1. InGaAsSb (space group R3m), +1% biaxial strain in the (0001) plane: DFT (LDA) lattice constant a 4.311 Å, lattice constant c 21.03 Å, density 5.610 g/cm³, mean distance to the nearest neighbour 2.596 Å, shortest distance from In to its first shell of neighbours 2.608 Å, longest distance from In to its first shell of neighbours 2.726 Å
2. Ba3SnTi2O9 (space group P4/mmm, no. 123), -0.8% uniaxial deformation along [001]: DFT-PBE lattice constant a 4.100 Å, lattice constant c 12.13 Å, density 6.273 g/cm³, mean distance to the nearest neighbour 2.182 Å, shortest distance from Sn to its first shell of neighbours 2.050 Å, longest distance from Sn to its first shell of neighbours 2.121 Å
3. MnZn5O6 (space group Cm, no. 8): rigid-ion Morse (force field) (remark: not the ground state) volume 12 Å³/atom
4. Fe3Nb3Si5Ge (space group Immm, no. 71): DFT-PBE formation energy -0.5 eV/atom
5. ScAlO3 (space group R3c, no. 161), under an applied pressure of 6 GPa: MACE-MPA-0 (machine-learned potential) volume 10 Å³/atom [experimental value: ScAlO3 (Pnma) at ambient pressure: volume 9.30 Å³/atom (293 K, diffraction)]
6. HfTiS2Se2, nanosheet: DFT-r2SCAN ionization potential 5.6 eV
7. tetragonal ZnF2, +1.5% uniaxial deformation along [001]: PBE+D3 volume 12 Å³/atom [experimental value: unstrained ZnF2 (P42/mnm): volume 11.56 Å³/atom (293 K, diffraction)]
8. rocksalt SrO (space group Fm-3m, no. 225), under an applied pressure of 5 GPa: DFT-r2SCAN volume 16 Å³/atom [experimental value: SrO (Fm-3m) at ambient pressure: volume 14.99 Å³/atom (diffraction)]
9. tetragonal WO3 (space group P4/nmm, no. 129): DFT-r2SCAN volume 14 Å³/atom [experimental value: volume 13.83 Å³/atom (diffraction)]
10. ordered EuCd0.5Zn0.5 (space group P4/mmm, no. 123), under an applied pressure of 1 GPa: DFT-r2SCAN (remark: doubtful) density of states within about 0.2 eV of the Fermi level 1.224 states/eV per atom, mean Fermi velocity 2.472 10⁵ m/s, spin polarisation near the Fermi level 59.04 %
11. Hf3ZrC3O (space group Pmmm, no. 47): rSCAN density of states within about 0.2 eV of the Fermi level 0.184 states/eV per atom
12. Ta3MoO6 (space group R3, no. 146): DFT-PBEsol lattice constant a 4.825 Å, lattice constant c 16.57 Å, density 10.95 g/cm³, mean distance to the nearest neighbour 2.088 Å, shortest distance from Mo to its first shell of neighbours 2.113 Å, longest distance from Mo to its first shell of neighbours 2.147 Å
13. Li3As (space group P63/mmc): PET-OMAD-S (machine-learned potential) formation energy -0.7 eV/atom [experimental value: formation enthalpy -340 kJ/mol]
14. ZrSn3S6Te2 (space group Cm): PET-OMAD-S (machine-learned potential) volume 26 Å³/atom
15. MgO (space group P6_3/mmc, no. 194): DFT-PBEsol density 1.868 g/cm³, mean distance to the nearest neighbour 1.894 Å, lattice constant a 3.280 Å, shortest distance from Mg to another atom 1.894 Å [experimental value: MgO (rock salt, Fm-3m): density 3.579 g/cm³ (293 K, bulk density)]
16. CoAgCu (space group P3m1, no. 156): AM05 (remark: doubtful: it includes the strain energy of another functional's geometry) formation energy 0.3 eV/atom